MgCu2-type ScNi2; r²SCAN; mean atomic volume 13 A^3/atom; vs expt.: volume = 13.84 Å³/atom (diffraction)
CdTa2O6 in #136; r²SCAN; mean atomic volume 12 A^3/atom
RbNa2Zn3As3 in #193; r²SCAN; mean atomic volume 24 A^3/atom
NaYBe4N4 in #140; r²SCAN+rVV10; mean atomic volume 10 A^3/atom
Sc7Cl12 in R3; r²SCAN; mean atomic volume 23 A^3/atom
ScSb3F12 in #8; r²SCAN+D3; mean atomic volume 14 A^3/atom
CsMnHfAsS2 in Cmcm; r²SCAN; mean atomic volume 26 A^3/atom
NaBe4O4 in P-6m2; r²SCAN+rVV10; mean atomic volume 18 A^3/atom
UFeRuSi2 in #129; r²SCAN; mean atomic volume 16 A^3/atom
Y4Pt3Sb4 in #215; GGA-PBE; mean atomic volume 25 A^3/atom
Li2ZrCl6 in #148; r²SCAN+rVV10; mean atomic volume 22 A^3/atom
BaHfSe3 in Pnma; r²SCAN+rVV10; mean atomic volume 28 A^3/atom
NaLiLu2O4 in Pmma; r²SCAN; mean atomic volume 12 A^3/atom
CoH in #194; GGA-PBE; mean atomic volume 6 A^3/atom
Li2SrGe in #59; r²SCAN; mean atomic volume 23 A^3/atom
Ba6PdHg3 in #71; r²SCAN; mean atomic volume 40 A^3/atom
TlBeF3 in #62; GGA-PBE; mean atomic volume 17 A^3/atom
LiCoPdF6 in #102; r²SCAN; mean atomic volume 12 A^3/atom
Li3Ni3SnGe in #160; r²SCAN; mean atomic volume 13 A^3/atom
V3Cr2OsSi2 in #25; r²SCAN; mean atomic volume 12 A^3/atom
CsRb2YF6 in #163; r²SCAN; mean atomic volume 25 A^3/atom
Lu4B2O9 in #14; PBE0; mean atomic volume 11 A^3/atom
rock-salt RbF in #225; HSE; mean atomic volume 23 A^3/atom; vs expt.: volume = 22.43 Å³/atom (diffraction)
YRh2B in #62; r²SCAN; mean atomic volume 14 A^3/atom
Cs2Si2S5 in #215; GGA-PBE; mean atomic volume 36 A^3/atom
hexagonal FeInO3 in #194; r²SCAN+rVV10; mean atomic volume 12 A^3/atom; vs expt.: volume = 11.67 Å³/atom (296 K, diffraction)
Tc(SeO3)2 in #205; r²SCAN; mean atomic volume 15 A^3/atom
Cs3Li2Cl5 in #115; r²SCAN; mean atomic volume 29 A^3/atom
Ba2Ag6Al11 in R-3m; r²SCAN; mean atomic volume 19 A^3/atom
RbCrCl3 in #221; GGA-PBE; mean atomic volume 25 A^3/atom
Os6GaB3 in #187, nonmagnetic calculation; r²SCAN; mean atomic volume 12 A^3/atom
Pm6O8(O2) in C2/m; r²SCAN; mean atomic volume 15 A^3/atom